Simulation summary

When Sm5ZrN6 [P63/mmc] is calculated with DFT-r2SCAN (remark: 4f levels left out), the calculated band gap is 0.0 eV. We ran DFT-HSE06 on LaO(O3) [Pcca] and found that its calculated band gap is 2.7 eV. When GaZn2CuTe4 [I-4] is calculated with DFT-HSE06, the calculated band gap is 1.5 eV. We ran DFT-HSE06 on Cs7SiAs7SeS14 [P1] and found that its calculated band gap is 2.7 eV. When BSe [P-3m1] is calculated with DFT-HSE06, the calculated band gap is 3.4 eV. When CsCu2TaS4 [C2/m] is calculated with DFT-HSE06, the calculated band gap is 0.0 eV. When Cs3Ga13As10 [R-3] is calculated with DFT-HSE06, the calculated band gap is 1.0 eV. When orthorhombic PdS2 is calculated with DFT-HSE06, the calculated band gap is 0.9 eV. In experiments on it, the band gap is 0.7 eV. We ran an optimally tuned hybrid on wollastonite-2M (CaSiO3) and found that its calculated band gap is 8.6 eV. When takedaite (Ca3B2O6) is calculated with DFT-HSE06, the calculated band gap is 6.8 eV. When SnTl2As2O6 [P-3m1] is calculated with G0W0 with spin-orbit coupling, the calculated band gap is 4.0 eV. We ran r2SCAN+U on V15BaF48 [P-1] and found that its calculated band gap is 0.1 eV.